Bi2Ga2Al2Se9 (Pbam)
functional: DFT (PBEsol)
calculated band gap: 0.45 eV

ordered Ge1.5Si1.5N4 (R3)
functional: DFT (PBEsol)
remark: doubtful
calculated band gap: 2.94 eV

CaH12O6Br2 (P321)
functional: HSE06@PBE
calculated band gap: 5.48 eV

rock-salt lanthanum monophosphide (Fm-3m)
functional: DFT-LDA
calculated band gap: 0.00 eV

GaScO3 (R-3c)
functional: DFT (PBEsol)
calculated band gap: 3.15 eV

TaGe2Sb (P3m1)
functional: rSCAN
calculated band gap: 0.00 eV

CuLaOTe (P4/nmm)
functional: DFT (PBE)
calculated band gap: 1.11 eV
observed: band gap 2.3 eV (ZrCuSiAs type)

anti-K2NiF4-type Ca4As2O, -1% uniaxial strain along [001]
functional: TPSS
calculated band gap: 1.16 eV

Sb2Te3 (R-3m), at 1.5 GPa
functional: PBE0
calculated band gap: 0.00 eV
observed: Sb2Te3 (R-3m) at ambient pressure: band gap 0.3 eV (300 K)

La2WO6 (I-42m), +2% biaxial strain in the (001) plane, other dimensions held
functional: HSE06@PBE
calculated band gap: 5.86 eV

ordered AlSe0.5S0.5 (P-6m2)
functional: PBE+D3(BJ)
calculated band gap: 1.19 eV

CuPt-ordered GaAs0.5Sb0.5 (R3m)
functional: PBE+D3(BJ)
calculated band gap: 0.00 eV
observed: GaAs0.5Sb0.5 (alloy, F-43m): band gap 0.81 eV

W2MoN3 (P-6m2), -2% biaxial strain in the (0001) plane
functional: DFT (PBE)
calculated band gap: 0.00 eV

ordered SnS1.75Se0.25 (P3m1), +4.5% uniaxial strain along [0001]
functional: hybrid DFT (HSE06)
calculated band gap: 1.25 eV

ordered MgGe0.5Si0.5O3 (Cc)
functional: DFT (PBEsol)
calculated band gap: 3.60 eV

CdPb3O4, 2D form
functional: DFT (PBEsol)
calculated band gap: 1.45 eV

cubic perovskite calcium zirconium trioxide
functional: DFT (PBE)
calculated band gap: 3.32 eV

ordered Si0.5Ge0.5 (Pmma), +2% biaxial strain in the (010) plane
functional: HSEsol
calculated band gap: 0.57 eV
observed: Si0.5Ge0.5 (alloy, amorphous): optical gap 1.43 eV (film, hydrogenated a-Si,Ge:H, about 50 at.% Ge, magnetron sputtered, Tauc plot)

TlInSe3 (R3m)
functional: PBE+D3
calculated band gap: 0.00 eV

YInN2 (P-3m1)
functional: DFT (PBE)
calculated band gap: 0.82 eV

CdZnSSe (R3m)
functional: HSE06@PBE
calculated band gap: 1.53 eV
observed: Cd0.5Zn0.5S0.5Se0.5 (wurtzite, P63mc): band gap 2.43 eV (film, 300 K, optical transmission)

MgPbO2 (P4/nmm)
functional: DFT-LDA
calculated band gap: 1.68 eV

ordered ScTa0.5Nb0.5O4 (P2), +2.25% shear strain between [010] and [100]
functional: hybrid DFT (HSE06)
calculated band gap: 5.25 eV

Ba2CaSi6 (P-3m1)
functional: DFT-LDA
calculated band gap: 0.00 eV